Computed values

Task: estimate the PBEsol result for TiCoSb (P4/nmm).
Answer: elastic constant C33 280.2 GPa, elastic constant C44 42.91 GPa, Poisson's ratio (Hill average) 0.322, longitudinal speed of sound in a polycrystal 5.294 km/s, transverse speed of sound in a polycrystal 2.714 km/s and elastic Debye temperature 360.2 K
In experiments on TiCoSb (F-43m), the longitudinal speed of sound is 5.699 km/s, the transverse speed of sound is 3.237 km/s and the Debye temperature is 416 K (polycrystal, from elastic constants, from speeds of sound).

Q: What does PBEsol give for YAgSe2 (P-421m)?
A: The elastic constant C33 is 76.48 GPa, the elastic constant C44 is 30.22 GPa, the Poisson's ratio (Hill average) is 0.288, the longitudinal speed of sound in a polycrystal is 3.908 km/s, the transverse speed of sound in a polycrystal is 2.131 km/s and the elastic Debye temperature is 247.2 K.

Task: estimate the HSE06 result for ScIrSi3 (I4mm).
Answer: elastic constant C33 276.4 GPa, elastic constant C44 43.46 GPa, Poisson's ratio (Hill average) 0.349, longitudinal speed of sound in a polycrystal 5.623 km/s, transverse speed of sound in a polycrystal 2.707 km/s and elastic Debye temperature 358.9 K

Task: estimate the HSE06 result for TiV2CN2 (P3m1).
Answer: elastic constant C33 890.3 GPa, elastic constant C44 173.8 GPa, largest spin moment on one atom 0.795 μB, Poisson's ratio (Hill average) 0.224, longitudinal speed of sound in a polycrystal 10.09 km/s and transverse speed of sound in a polycrystal 6.015 km/s